DFT results

formula; symmetry; experiment; method; remark; result
Bi1 Li1 Mg1; No. 216; -; PBE; doubtful; min. optical phonon freq. at Γ (imag. as negative) 74.84 cm⁻¹
SnS; Pmn21; SnS (Pnma): volume 24.19 Å³/atom (diffraction); r2SCAN+rVV10; doubtful: it relaxed to a cell whose proportions differ from the given one's by over 8%; cell volume per atom 26.6 Å³ per atom
NaBiZr2O6; Amm2; -; r2SCAN; -; theoretical electronic band gap 3.75 eV
Mo1 O9 W2; No. 65; -; PBE; -; bulk modulus B 171 GPa